DFT results

## Fe3Ba2LiO6 (Fmmm)
PBE+U results
lattice constant a: 8.563 angstrom
b-axis length: 11.76 angstrom
cell length c: 14.30 angstrom

## AgCrSeTe (R3m), at 2 GPa
DFT-PBEsol results
lattice constant a: 4.298 angstrom
cell length c: 18.79 angstrom
ρ: 6.072 g cm⁻³
average nearest-neighbor distance ⟨d_NN⟩: 2.431 angstrom
shortest Ag–X distance (X in the first shell): 2.503 angstrom
change in cell volume: -4.402 %

## gallium bismuthide (Pm-3m)
DFT-PBE results
lattice constant a: 3.732 angstrom
ρ: 8.905 g cm⁻³
average nearest-neighbor distance ⟨d_NN⟩: 3.232 angstrom
minimum pair distance r_min around Bi sites: 3.232 angstrom

## Cd3HgTe4 (Cm)
DFT-PBEsol results
lattice constant a: 15.23 angstrom
b-axis length: 4.600 angstrom
cell length c: 7.957 angstrom
ρ: 6.342 g cm⁻³
average nearest-neighbor distance ⟨d_NN⟩: 2.812 angstrom
cell angle beta (conventional cell): 100.1 °

## stannous oxide (Cmc2_1)
rev-vdW-DF2 results
lattice constant a: 4.599 angstrom
b-axis length: 5.150 angstrom
cell length c: 12.12 angstrom
ρ: 6.231 g cm⁻³
average nearest-neighbor distance ⟨d_NN⟩: 2.162 angstrom
minimum pair distance r_min around Sn sites: 2.161 angstrom
expt.: a = 5, b = 5.72, c = 11.12 Å (diffraction, on the paper's own axes); SnO (P4/nmm): density = 6.45 g/cm³ (given as specific gravity)

## ordered BaZr0.5Ti0.5O3 (P4/mmm), biaxial ε_∥ = -1%, (110) plane
DFT-PBE results
lattice constant a: 4.145 angstrom
cell length c: 8.152 angstrom
ρ: 6.043 g cm⁻³
average nearest-neighbor distance ⟨d_NN⟩: 2.189 angstrom
shortest Zr–X distance (X in the first shell): 2.073 angstrom
distance from Zr to its farthest first-shell neighbor: 2.132 angstrom

## CaPbNb2O6 (P4/mmm)
DFT-PBEsol results
lattice constant a: 4.002 angstrom
cell length c: 8.038 angstrom
ρ: 6.825 g cm⁻³
average nearest-neighbor distance ⟨d_NN⟩: 2.156 angstrom

## ordered W0.5Mo0.5SSe (P3m1)
PBE+D3(BJ) results
lattice constant a: 3.214 angstrom
cell length c: 12.44 angstrom
ρ: 7.489 g cm⁻³
average nearest-neighbor distance ⟨d_NN⟩: 2.448 angstrom

## anatase TiO2 (I41/amd), -2% uniaxial strain along [110]
DFT-PBEsol results
lattice constant a: 3.743 angstrom
cell length c: 9.641 angstrom
ρ: 3.929 g cm⁻³
average nearest-neighbor distance ⟨d_NN⟩: 1.919 angstrom
shortest O–X distance (X in the first shell): 1.919 angstrom
distance from O to its farthest first-shell neighbor: 1.988 angstrom
expt.: unstrained TiO2 (anatase, I41/amd): a = 3.78, c = 9.52 Å, density = 3.9 g/cm³ (specific gravity)

## FeTiH2 (Cmmm), biaxial ε_∥ = -0.8%, (001) plane
DFT-PBE results
lattice constant a: 6.084 angstrom
b-axis length: 6.971 angstrom
cell length c: 2.797 angstrom
ρ: 5.920 g cm⁻³
average nearest-neighbor distance ⟨d_NN⟩: 1.832 angstrom
shortest H–X distance (X in the first shell): 1.763 angstrom
expt.: unstrained FeTiH2 (phase not stated): density = 5.47 g/cm³

## NbTaO5 (Pmc2_1), biaxial ε_∥ = +3%, (010) plane
DFT (r2SCAN) results
lattice constant a: 3.663 angstrom
b-axis length: 12.15 angstrom
cell length c: 5.741 angstrom
ρ: 4.601 g cm⁻³
average nearest-neighbor distance ⟨d_NN⟩: 1.857 angstrom
shortest O–X distance (X in the first shell): 1.793 angstrom

## Zr2PbSrO6 (Pmm2), uniaxial [010] strain of -2.4%
DFT-PBE results
lattice constant a: 4.164 angstrom
b-axis length: 8.148 angstrom
cell length c: 4.344 angstrom
ρ: 6.459 g cm⁻³
average nearest-neighbor distance ⟨d_NN⟩: 2.147 angstrom
shortest Pb–X distance (X in the first shell): 2.515 angstrom

## Al2NiCo (P4/mmm), under 16 GPa
DFT (LDA) results
lattice constant a: 2.735 angstrom
cell length c: 5.557 angstrom
ρ: 6.856 g cm⁻³
average nearest-neighbor distance ⟨d_NN⟩: 2.376 angstrom
shortest Ni–X distance (X in the first shell): 2.391 angstrom
distance from Ni to its farthest first-shell neighbor: 2.391 angstrom

## Sn4Co8Sm3 (P6_3mc)
DFT-PBE results
lattice constant a: 8.984 angstrom
cell length c: 7.516 angstrom

## Ge4SSe3 (Pm)
rev-vdW-DF2 results
lattice constant a: 4.373 angstrom
b-axis length: 3.842 angstrom
cell length c: 10.93 angstrom
ρ: 5.060 g cm⁻³
average nearest-neighbor distance ⟨d_NN⟩: 2.541 angstrom
cell angle beta (conventional cell): 90.33 °

## W3Nb2C2N3 (Pm), biaxial ε_∥ = +3%, (010) plane
DFT (LDA) results
lattice constant a: 5.174 angstrom
b-axis length: 2.786 angstrom
cell length c: 7.901 angstrom
ρ: 12.39 g cm⁻³
average nearest-neighbor distance ⟨d_NN⟩: 2.201 angstrom
shortest N–X distance (X in the first shell): 2.180 angstrom

## Cd2HgZn2S5 (Cm), +0.5% uniaxial strain along [010]
DFT-PBE results
lattice constant a: 13.41 angstrom
b-axis length: 4.057 angstrom
cell length c: 9.959 angstrom
ρ: 5.029 g cm⁻³
average nearest-neighbor distance ⟨d_NN⟩: 2.442 angstrom
shortest Zn–X distance (X in the first shell): 2.353 angstrom

## rhombohedral BiFeO3 (R3c), +3% biaxial strain in the (0001) plane
DFT-PBEsol results
lattice constant a: 5.711 angstrom
cell length c: 13.32 angstrom
ρ: 8.283 g cm⁻³
average nearest-neighbor distance ⟨d_NN⟩: 2.026 angstrom
shortest Bi–X distance (X in the first shell): 2.295 angstrom
distance from Bi to its farthest first-shell neighbor: 2.507 angstrom
expt.: unstrained BiFeO3 (R3c): density = 8.37 g/cm³; unstrained BiFeO3 (rhombohedrally distorted perovskite, R3c): a = 5.578, c = 13.868 Å (hexagonal setting)

## PtSr2TeO6 (I4/m), under 2 GPa
DFT-PBE results
lattice constant a: 5.730 angstrom
cell length c: 8.344 angstrom
ρ: 7.201 g cm⁻³
average nearest-neighbor distance ⟨d_NN⟩: 2.177 angstrom
shortest Sr–X distance (X in the first shell): 2.610 angstrom
distance from Sr to its farthest first-shell neighbor: 2.865 angstrom

## hexagonal molybdenum phosphide, under 5 GPa
DFT-PBE results
lattice constant a: 3.213 angstrom
cell length c: 3.181 angstrom
ρ: 7.413 g cm⁻³
average nearest-neighbor distance ⟨d_NN⟩: 2.443 angstrom
shortest Mo–X distance (X in the first shell): 2.443 angstrom
distance from Mo to its farthest first-shell neighbor: 2.443 angstrom
expt.: MoP (WC type, P-6m2) at ambient pressure: a = 3.23, c = 3.2 Å; MoP (hexagonal, P-6m2) at ambient pressure: density = 7.34 g/cm³ (298 K)

## ordered Mg0.5Cd0.5F2 (Cmmm), biaxial ε_∥ = -3%, (010) plane
DFT-PBEsol results
lattice constant a: 6.747 angstrom
b-axis length: 7.054 angstrom
cell length c: 3.144 angstrom
ρ: 4.721 g cm⁻³
average nearest-neighbor distance ⟨d_NN⟩: 1.987 angstrom
shortest Mg–X distance (X in the first shell): 1.906 angstrom

## Ta2CrN3 (P-62m)
DFT-PBEsol results
lattice constant a: 5.058 angstrom
cell length c: 2.875 angstrom
ρ: 11.88 g cm⁻³
average nearest-neighbor distance ⟨d_NN⟩: 1.980 angstrom
shortest Cr–X distance (X in the first shell): 1.899 angstrom
distance from Cr to its farthest first-shell neighbor: 1.899 angstrom

## ordered MoSe1.5Te0.5 (Pmn2_1)
PBE+D3(BJ) results
lattice constant a: 3.330 angstrom
b-axis length: 13.09 angstrom
cell length c: 5.756 angstrom
ρ: 7.365 g cm⁻³
average nearest-neighbor distance ⟨d_NN⟩: 2.560 angstrom

## AlBiSc2O6 (R3), uniaxial [0001] strain of -2%
DFT-PBEsol results
lattice constant a: 5.367 angstrom
cell length c: 14.03 angstrom
ρ: 6.005 g cm⁻³
average nearest-neighbor distance ⟨d_NN⟩: 2.002 angstrom
shortest Al–X distance (X in the first shell): 1.937 angstrom
distance from Al to its farthest first-shell neighbor: 1.974 angstrom